Simulation summary

HSE06 predicts that Mg2RuH6 (Fm-3m) (under 6 GPa pressure) has a calculated band-gap energy of 4.57 eV.
r2SCAN predicts that Mn2Co4SiGe (P4/mmm) (biaxially strained by -2% in the (001) plane) has a calculated band-gap energy of 0.00 eV.
r2SCAN-L predicts that NbGaF3 (Pm-3m) has a calculated band-gap energy of 0.00 eV.
HSE06 gives MnGe (P213) (-1.5% uniaxial strain along [001]) a calculated band-gap energy of 0.00 eV. Experiment gives unstrained MnGe (P213) a band gap of 0 eV (a metal, no gap).
HSE06 gives RuCoCuAl (P4mm) (strained +4.5% in shear between [001] and [110]) a calculated band-gap energy of 0.00 eV.
HSE06+D3 predicts that FeGaI6 (Cm) (at 2 GPa) has a calculated band-gap energy of 1.63 eV.
PBEsol+SOC predicts that CoNi2Al (P4/mmm) has a calculated band-gap energy of 0.00 eV.
rSCAN predicts that Ga8N3As4Sb (P3m1) has a calculated band-gap energy of 0.00 eV.
DD-RSH-CAM predicts that GaVO4 (Cmcm) has a calculated band-gap energy of 6.37 eV.
HSE06 predicts that Hf2MnRh (P4/mmm) has a calculated band-gap energy of 0.00 eV.
r2SCAN+D3(BJ) gives C12H8AuN5O3 (C2) (biaxially strained by -0.75% in the (001) plane) a calculated band-gap energy of 1.50 eV.
TASK predicts that CSe2 (P42/mnm) (started as P42/mnm) has a calculated band-gap energy of 3.27 eV.